{"compound": "rhombohedral AlAs6Ga6Sb", "space_group": "R3m, #160", "method": "HSE06", "theoretical band gap [eV]": 0.5}
{"compound": "tetragonal AsAu5Ba2Sb2", "space_group": "P-4m2, #115", "method": "HSE06", "theoretical band gap [eV]": 0.0}
{"compound": "cubic AlFe7", "space_group": "Fm-3m, #225", "method": "optB86b-vdW", "theoretical band gap [eV]": 0.0}
{"compound": "RuAl3", "space_group": "P63/mmc", "method": "r2SCAN+rVV10", "theoretical band gap [eV]": 0.0}
{"compound": "rhombohedral Co4Sn", "space_group": "R-3m, #166", "method": "PBEsol+SOC", "theoretical band gap [eV]": 0.0}
{"compound": "rhombohedral PtS6Se2Zr3", "space_group": "R-3m, #166", "method": "WC", "theoretical band gap [eV]": 0.0}
{"compound": "monoclinic F4Pb", "space_group": "C2/c, #15", "method": "rVV10", "theoretical band gap [eV]": 1.2}
{"compound": "Co2Pd2Ni3", "space_group": "Imm2", "method": "r2SCAN", "theoretical band gap [eV]": 0.0}
{"compound": "trigonal PtSn4", "space_group": "P3121, #152", "method": "r2SCAN+rVV10", "theoretical band gap [eV]": 0.0, "lab value": "PtSn4 (orthorhombic PtSn4 type, Ccce): band gap 0 eV (metallic, no gap)"}
{"compound": "hexagonal AlTaTi", "space_group": "P63/mmc, #194", "method": "rVV10", "theoretical band gap [eV]": 0.0}
{"compound": "monoclinic PdS6Ta2", "space_group": "C2/m, #12", "method": "r2SCAN+D3(BJ)", "theoretical band gap [eV]": 0.0, "lab value": "PdS6Ta2 (C2/m): band gap 0.82 eV (nanostructure, 3 layers)"}
{"compound": "HfNbCrN3", "space_group": "C2", "method": "HSE06", "theoretical band gap [eV]": 0.0}
{"compound": "Zn5HgSe3Te3", "space_group": "P3m1", "method": "HSE06", "theoretical band gap [eV]": 1.2}
{"compound": "InAlPAs", "space_group": "Pmm2", "system": "+3% uniaxial strain along [001], other dimensions held", "method": "GW (G0W0 from LDA)", "theoretical band gap [eV]": 1.2}
{"compound": "NiGeTe2", "space_group": "P4/nmm", "method": "MN12-L", "theoretical band gap [eV]": 0.0}
{"compound": "monoclinic C3H6O", "space_group": "P21/c, #14", "method": "r2SCAN+D3(BJ)", "theoretical band gap [eV]": 3.9}
{"compound": "Ba2SnIn", "space_group": "Cm", "system": "-4.5% uniaxial strain along [100]", "method": "HSE06", "theoretical band gap [eV]": 0.0}
{"compound": "tetragonal CuMg2Ru", "space_group": "P4/mmm, #123", "method": "HSE06", "theoretical band gap [eV]": 0.0}
{"compound": "triclinic Ba2HIO", "space_group": "P1, #1", "method": "PBEsol+D3(BJ)", "theoretical band gap [eV]": 2.4}
{"compound": "orthorhombic AuInMg2S4", "space_group": "Pmm2, #25", "method": "PBE0", "theoretical band gap [eV]": 1.8}
{"compound": "Na2ThSb2", "space_group": "P-3m1", "system": "+1.5% shear strain between [1-100] and [11-20]", "method": "HISS", "theoretical band gap [eV]": 1.3}
{"compound": "rhombohedral In3Se4", "space_group": "R-3m, #166", "method": "r2SCAN+D4+SOC", "theoretical band gap [eV]": 0.0, "lab value": "In3Se4 (phase not stated): optical gap 0.55 eV (approximate, self-doped n-type)"}
{"compound": "monoclinic C16H28CuN2O2", "space_group": "C2/c, #15", "method": "r2SCAN+D3(BJ)", "remark": "doubtful: the cell isn't fully relaxed", "theoretical band gap [eV]": 1.3}
{"compound": "orthorhombic CuGa2Zn", "space_group": "Cmcm, #63", "system": "-2% biaxial strain in the (010) plane", "method": "optB88-vdW", "theoretical band gap [eV]": 0.0}